First-principles data

## VSn (I4/mmm), (001) surface, 7.4 Å film
DFT (r2SCAN) results
calculated band gap: 0.0 eV

## LuScO3 (P63/mmc)
hybrid DFT (HSE06) results
calculated band gap: 4.8 eV

## tetragonal ScIn2AlN4 (scandium indium aluminum nitride) (I-4), (100)-oriented surface, 7.2 Å film
MS0 results
calculated band gap: 0.0 eV

## monoclinic intermetallic Ba3In2Bi4 (C2/m), (010)-oriented surface, 4.9 Å film
hybrid DFT (HSE06) results
calculated band gap: 0.3 eV

## CsReCl6 (cesium rhenium chloride), thin (11-20)-oriented layer, about 14 Å thick (on the ordered crystal's own axes), with I for the outermost Cl
DFT-PBEsol results
calculated band gap: 0.0 eV

## monoclinic Y6ZnSe5 (yttrium zinc selenide) (C2/m)
DFT (r2SCAN) results
calculated band gap: 0.0 eV

## trigonal CsInVCl6 (cesium indium vanadium chloride) (P312), (11-20)-oriented surface, 9.8 Å film
HISS results
remark: not the ground state; doubtful: the result may owe much to the strain of another method's geometry
calculated band gap: 0.8 eV

## trigonal AlBN2 (P3m1)
HSE06@PBE results
calculated band gap: 5.5 eV

## tetragonal intermetallic Ti2CrCo (P4/mmm)
DFT-PBEsol results
calculated band gap: 0.0 eV

## FeIr2Ni8 (C2/m)
vdW-DF results
calculated band gap: 0.0 eV

## rhombohedral BiInF6 (bismuth indium fluoride) (R-3), (11-20)-oriented surface, 11.7 Å film
DFT (r2SCAN) results
calculated band gap: 4.8 eV

## orthorhombic intermetallic CoIn2 (Fddd), (100)-oriented surface, 5.2 Å film
hybrid DFT (HSE06) results
calculated band gap: 0.0 eV

## BeCu2Br4 (I-42m)
hybrid DFT (HSE06) results
calculated band gap: 3.6 eV

## orthorhombic Cs2SnBrCl3I2 (Fmm2)
rSCAN results
calculated band gap: 1.7 eV

## monoclinic Ag2PdF4 (silver palladium fluoride) (P2_1/c), (010)-oriented surface, 8.7 Å film
hybrid DFT (HSE06) results
calculated band gap: 3.1 eV

## monoclinic Pd3NiSe8 (palladium nickel selenide) (C2/m), two-dimensional (2D) nanosheet, 1 layer
DFT-PBEsol results
calculated band gap: 0.5 eV

## BaPdS2, (110) film, about 11 Å thick, with Ca for the outermost Ba
HSEsol results
calculated band gap: 1.5 eV

## monoclinic Mg2Ac2Ge2IBr (P2/m)
rev-vdW-DF2 results
calculated band gap: 0.9 eV

## HgZn3SSe3 (Cm), (010) surface, 10.0 Å film
DFT (r2SCAN) results
calculated band gap: 1.7 eV

## CuAl2-type Ta2Ni (I4/mcm), (100)-oriented surface, 6.2 Å film
hybrid DFT (HSE06) results
calculated band gap: 0.0 eV
experiment: bulk Ta2Ni (C16, I4/mcm): band gap = 0 eV (a metal, no gap)

## cubic intermetallic Ba2Sr6Au (Fm-3m)
hybrid DFT (HSE06) results
calculated band gap: 0.0 eV

## tetragonal zinc diarsenide (P4_32_12)
DFT (LDA) results
calculated band gap: 0.8 eV
experiment: ZnAs2 (monoclinic, P21/c): band gap = 1.05 eV (exciton optical spectroscopy)

## hexagonal strontium telluride (P6_3/mmc), (10-10)-oriented surface, 15.9 Å film
GW (G₀W₀@r2SCAN) results
calculated band gap: 3.5 eV
experiment: bulk SrTe (Fm-3m): smallest direct gap = 3.6 eV (optical spectroscopy)

## monoclinic YClBr2 (C2/m), two-dimensional (2D) nanosheet, 3 layers
HISS results
calculated band gap: 5.7 eV